Within HSE03, FePtNi [C2] is found to have a computed bandgap energy of 0.0 eV. The (100) surface of tetragonal RhNi [I4₁/amd] (7.2 Å thick film) was studied in LDA, where its computed bandgap energy equals 0.0 eV. Within HSE06, rhombohedral PbHfO₃ (lead hafnate) [R-3c] is found to have a computed bandgap energy of 3.8 eV. As measured, PbHfO3 (perovskite, Pbam) has a band gap of 3.4 eV (optical measurement). orthorhombic LaRhSn₂ [Cmcm] was studied in LDA, where its computed bandgap energy equals 0.0 eV. The (100) surface of tetragonal HfAgGe₂ [P4/nmm] (5.8 Å thick film) was studied in HSE06, where its computed bandgap energy equals 0.0 eV. Within evGW0@r²SCAN, Al3B3N3SbP2 [P31m] is found to have a computed bandgap energy of 1.7 eV. Within PBEsol, the (11-20) surface of BaNi2Si [R-3m] (12.0 Å film) is found to have a computed bandgap energy of 0.0 eV. A free-standing 2D crystal of monoclinic ZrTeS₄ [P2/m] (N = 3 layers) was studied in HISS+SOC, where its computed bandgap energy equals 1.7 eV. Within HSE06, a slab model of the (100) surface of LaNiCuSi₂ (slab thickness of about 8 Å, surface indexed in the ordered cell) is found to have a computed bandgap energy of 0.0 eV. A free-standing 2D crystal of monoclinic NbCo₂Te₃ [P2₁/m] (N = 2 layers) was studied in rVV10, where its computed bandgap energy equals 0.0 eV. Within r2SCAN, the (001) surface of orthorhombic Ca₂LaIr [Pnma] (9.8 Å thick film) is found to have a computed bandgap energy of 0.0 eV. The (0001) surface of hexagonal YHg₃ [P6₃/mmc] (9.7 Å thick film) was studied in r2SCAN, where its computed bandgap energy equals 0.0 eV. Measurements on bulk YHg3 (P63/mmc) find a band gap of 0 eV (a metal, no gap). Within HSE06, the (110) surface of tetragonal Ta₅Ru [P4/mmm] (6.8 Å thick film) is found to have a computed bandgap energy of 0.0 eV. Within HSE06, the (010) surface of HfMnO4 [P2/c] (15.4 Å film) (remark: not the ground state) is found to have a computed bandgap energy of 2.6 eV. A (110) film of Ca5PdAu4 (about 8 Å thick) was studied in HSE06, where its computed bandgap energy equals 0.0 eV. Within PBEsol, the (11-20) surface of rhombohedral Sr₂NiCu [R3m] (6.2 Å thick film) is found to have a computed bandgap energy of 0.0 eV. Within PBEsol+D3, monoclinic Ag₄Al₃GaS₈ [C2] is found to have a computed bandgap energy of 1.8 eV. monoclinic Ni₃CuSn₃ [Cm] was studied in HSE06, where its computed bandgap energy equals 0.0 eV. The (110) surface of tetragonal Ta₅Mo₄Pt [P4/mmm] (4.6 Å thick film) was studied in PBEsol, where its computed bandgap energy equals 0.0 eV. The (010) surface of BeCdSe2 [Pna21] (11.9 Å film) was studied in HSE12s, where its computed bandgap energy equals 3.2 eV. monoclinic NaBi₂NbO₆ [P2₁/c] was studied in HSE06, where its computed bandgap energy equals 3.6 eV. Within HSE12s+SOC, ScRu2Bi [Fm-3m] is found to have a computed bandgap energy of 0.0 eV. Ba3Mg4Zn2Sb6 [P31m] was studied in r2SCAN, where its computed bandgap energy equals 1.0 eV. The (001) surface of orthorhombic TaV₅W₆ [Immm] (13.0 Å thick film) was studied in HSE06, where its computed bandgap energy equals 0.0 eV.